We ran PBE0@PBE on rhombohedral GeTe (ε_biax = +1% in the (0001) plane) and found that its computed band gap is 1.34 eV. Experimentally, unstrained GeTe (R3m) has an optical gap of 0.8 eV (crystalline, approximate absorption edge, probably Burstein-shifted above the true gap). When beta-Li3N in P63/mmc (+3% uniaxial strain along [1-100]) is calculated with PBE+D4, the computed band gap is 1.21 eV. When unstrained Li3N (P6/mmm) is measured, the band gap is 2.2 eV (300 K). We ran rSCAN on hexagonal Nb₂SiAs in P6₃/mmc, hexagonal and found that its computed band gap is 0.00 eV. We ran HSE06@PBE on antifluorite K₂Te and found that its computed band gap is 2.93 eV. When quartz (SiO₂) in P3₁21, trigonal is calculated with HSE06@PBE, the computed band gap is 7.67 eV. Measurements on it find a band gap of 9.0 eV (quartz, approximate). We ran HSE06@PBE on Ba2LaSbO6 in R-3 and found that its computed band gap is 5.97 eV. We ran HSE06@PBE on orthorhombic indium aluminum arsenide In₂AlAs₃ in Imm2, orthorhombic (at the lattice parameters of In₂AlP₃) and found that its computed band gap is 1.73 eV. When wurtzite ZnS in P6₃mc, hexagonal ((0001)-plane biaxial strain: -3%, cell clamped out of plane) is calculated with HSE06@PBE, the computed band gap is 3.67 eV. When unstrained ZnS (2H, P63mc) is measured, the band gap is 3.91 eV (2 K, gap at Gamma). We ran GW (G0W0 from PBE) on cubic AlP and found that its computed band gap is 2.31 eV. Measurements on AlP (F-43m) find a band gap of 2.45 eV (300 K). We ran DFT (PBE) on rock-salt CaS in Fm3̄m, cubic (under an applied pressure of 1 GPa) and found that its computed band gap is 2.35 eV. As measured, CaS (Fm-3m) at ambient pressure has a band gap of 4.4 eV. When rock-salt SrSe (ε_biax = -1.2% in the (001) plane) is calculated with hybrid DFT (HSE06), the computed band gap is 2.97 eV. In the lab, unstrained SrSe (NaCl type, Fm-3m) shows a band gap of 3.81 eV (single crystal, 2 K, indirect, X conduction band to Γ valence band). When rhombohedral potassium lanthanum sulfide KLaS₂ in R3̄m, rhombohedral (ε_biax = +3% in the (0001) plane) is calculated with HSE06@PBE, the computed band gap is 3.68 eV. As measured, KLaS2 (R-3m) has a band gap of 3.82 eV (doped, band edge in photoluminescence excitation).